With r²SCAN, we obtain for SrMg5Sn2 (Immm) a bulk elastic modulus of 41 GPa.
With r2SCAN+rVV10, we obtain for ordered InSb0.5P0.5 (P-4m2) a bulk elastic modulus of 56 GPa.
With r²SCAN, we obtain for Ti3Ni2Zn3 (P-62m) a bulk elastic modulus of 137 GPa.
With r²SCAN, we obtain for ScNiCu2 (R-3m) a bulk elastic modulus of 140 GPa.
Calculations on pyrochlore calcium pyroantimonate with r²SCAN yield a bulk elastic modulus of 164 GPa. In experiments on Ca2Sb2O7 (Imma), the bulk modulus is 154.6 GPa (295 K, high-pressure X-ray diffraction to 9.23 GPa).
Calculations on SrCa2O3 (P-3m1) with r²SCAN yield a bulk elastic modulus of 108 GPa.
With r2SCAN+U, we obtain for Ni2(TeO3)Cl2 (P2_1/m) a bulk elastic modulus of 52 GPa.
Calculations on Hf2Te3 (R-3) with r²SCAN yield a bulk elastic modulus of 58 GPa.
Calculations on LaMnPN (P4/nmm) with r²SCAN yield a bulk elastic modulus of 48 GPa.
Calculations on VW2C2 (R-3m) with r²SCAN yield a bulk elastic modulus of 327 GPa.
With r2SCAN+U, we obtain for GaMoO3 (C2/c) a bulk elastic modulus of 151 GPa.
Calculations on DyTaN2 (Pnma) with r²SCAN yield a bulk elastic modulus of 236 GPa.
With r²SCAN, we obtain for Sc3ReB7 (Cmcm) a bulk elastic modulus of 206 GPa.
With r²SCAN, we obtain for Ta2NbB4 (Immm) a bulk elastic modulus of 301 GPa.
Calculations on Sr3Nb6O11 (P-3m1) with r2SCAN+rVV10 yield a bulk elastic modulus of 158 GPa.
Calculations on Zn2MoO4(SO3) (P2_1) with r²SCAN yield a bulk elastic modulus of 58 GPa.
Calculations on ZrWRe (Imma) with r²SCAN yield a bulk elastic modulus of 245 GPa.
Calculations on La2PdCu (Amm2) with r²SCAN yield a bulk elastic modulus of 58 GPa.
With r²SCAN, we obtain for Fe9ZnGe2 (P4/mmm) a bulk elastic modulus of 153 GPa.
Calculations on CuNi2TeO6 (P1) with r2SCAN+U yield a bulk elastic modulus of 170 GPa.
Calculations on Sc4ZrN4 (I4/m) with PBEsol yield a bulk elastic modulus of 179 GPa.
Calculations on KInTe2 (I4/mcm) with r²SCAN yield a bulk elastic modulus of 19 GPa.
With r²SCAN, we obtain for B8 barium monoxide a bulk elastic modulus of 75 GPa. Measurements on BaO (Fm-3m) find a bulk modulus of 68.5 GPa.
Calculations on Y2IrGa3 (P6_3/mmc) with r²SCAN yield a bulk elastic modulus of 96 GPa.